DFT results

r2SCAN+rVV10 run on Al3AsS3 (Cmc21) finished: volume = 22 Å³/atom
r2SCAN, from the Fermi surface run on Ni₄W₂Ta₃ (I4/mmm) finished: mean plasma frequency = 3.70 eV
r2SCAN+rVV10 run on CuAsTe (Pnma) finished: shear modulus = 23 GPa, Young's modulus = 60 GPa
r2SCAN+U run on MnFe2HfSb(PO4)6 (P1) finished: density = 3.85 g/cm³, energy above competing phases = 34 meV/atom
r2SCAN+U run on Mn₃Ba₂Rb₂TeO₁₂ (P-3m1) finished: calculated least direct gap = 2.96 eV
r²SCAN run on monoclinic CoSb₂ (P2₁/c) finished: net moment = 0.0 μB/atom
a hybrid's calculation of manganese's light (HSE06 ΔSCF on r2SCAN+U's structure, scaled to measurement) run on ZnCs₃Br₅ (I4/mcm) finished: energy of Mn²⁺'s emission = 2.26 eV
r2SCAN+rVV10 run on Cu4Al4Si7Se18 (C2) finished: energy of formation = -0.6 eV/atom
r²SCAN run on inverse spinel Ga₂CuO₄ (Imma), (001) facet (remark: may be polar) finished: surface energy = 1.5 J/m2
r²SCAN run on Fe2SbTe3 (P21) finished: bulk modulus = 33 GPa
r²SCAN run on Al₂CdTiAs₄ (I-4) finished: net moment = 0.0 μB/atom
r²SCAN run on MnFeCo2Ni2GaGe (P-4m2) finished: net moment = 1.4 μB/atom
r2SCAN+U run on Re₂Ti₃O₁₀ (P4₂/mnm) finished: shear modulus = 98 GPa, Young's modulus = 260 GPa
r²SCAN run on Rh₃KO₆ (P6₃/m) finished: energy of formation = -1.1 eV/atom
r²SCAN run on Y₃GeN₂ (P6₃/mmc) finished: volume = 18 Å³/atom
r²SCAN run on alpha-B₂O₃ (P3₁21), (10-11) facet finished: ionization energy = 8.5 eV
r²SCAN run on NaLaBiScO6 (Pc) finished: shear modulus = 71 GPa, Young's modulus = 181 GPa
r²SCAN run on MoW₂Lu (P4/nmm), (001) facet finished: surface energy = 0.8 J/m2
r²SCAN run on CuPt₈Ni₃ (P-3m1) (remark: the magnetic order is undecided) finished: magnetisation = 0.12 T, size of the spin polarisation at Fermi level = 1 %, lead of parallel spins over the best other order = -30 meV per magnetic atom
r²SCAN run on Sc₁₆CsN₁₆ (P-42m) finished: mean surface energy of the equilibrium shape = 0.28 J/m², share of the equilibrium shape on its main form of face = 84 %, flatness of the equilibrium shape = 10.99, elongation of the equilibrium shape = 1
r2SCAN+rVV10 run on IrSc₃O₇ (C222₁) finished: density = 5.95 g/cm³, energy above competing phases = 59 meV/atom, cohesive energy = 6.53 eV/atom
r2SCAN+U run on MoWO₆ (P2₁) finished: bulk modulus = 42 GPa
r²SCAN run on Pt4CuAl (P21/m) finished: shear modulus = 75 GPa, Young's modulus = 202 GPa
r2SCAN+U+rVV10 run on Ni(NO₃)₂·2H₂O (P2₁/c), (011) facet finished: surface energy = 0.4 J/m2